Computed values

DD-RSH-CAM gives m-HfO2 (under +4.5% shear between [010] and [001]) a calculated VBM–CBM gap of 6.75 eV. Experimentally, unstrained HfO2 (monoclinic, P21/c) has a band gap of 5.7 eV.

r²SCAN0 predicts that PdLa4O7 [#12] has a calculated minimum direct band gap of 3.545 eV.

BEEF-vdW predicts that Al5Ti4Ir [#123] has a volume of 15.8 Å3/atom.

SevenNet-0 (machine-learned potential) predicts that SnZnCa [#194] has a volume of 25.0 Å3/atom. When SnZnCa (P63mc) is measured, the volume is 23.86 Å³/atom (diffraction).

MACE-MPA-0 (machine-learned potential) predicts that Pd3ZrSi5 [#44] has a volume of 17.3 Å3/atom.

mBEEF predicts that In4Pt4Co4Zr3Hf [#215] (UUDD spin arrangement) has an electronic DOS in a window of about ±0.4 eV centered on the Fermi energy of 0.266 states/eV per atom and a maximum atom-resolved spin moment of 1.783 μB.

GGA-PBEsol predicts that Ti2LaKO6 [#38] (remark: doubtful) has an electron effective mass of 0.60 m₀.

r²SCAN gives MnSrCl4 [#10] a magnetic moment per atom of 0.83 μB per atom.

PET-OMat-S (machine-learned potential) predicts that HfLu2SrO6 [#148] has a volume of 15.1 Å3/atom.

HSE gives a sheet of CdSn5O6 a calculated VBM–CBM gap of 2.29 eV.

r²SCAN predicts that InSc5N6 [#123] (biaxial ε_∥ = -1%, (001) plane) has a strain energy E_s of 3.500 meV per atom and an average of the two in-plane principal stresses (tension taken as positive) of -4.594 GPa.

MACE-MPA-0 (machine-learned potential) gives Ti3ScN4 [#194] a ΔE_f of -1.80 eV/atom.

GGA-PBEsol predicts that ScFe2Ga4 [I4/mmm] (remark: without LO-TO splitting) has a highest phonon wavenumber at q = 0 (without LO–TO splitting) of 285 cm-1.

r²SCAN predicts that HfAg2Cs2S4 [#21] (at the lattice parameters of Cs2Na2HfS4) has a directionally averaged hole effective mass (harmonic mean) of 1.073 m₀.

GGA-PBEsol gives quaternary Heusler CoFeCrGe [#216] a volume of 11.2 Å3/atom.

LC-ωPBE gives C4H20B4Cl2P2O6 [P-1] a calculated minimum direct band gap of 11.19 eV.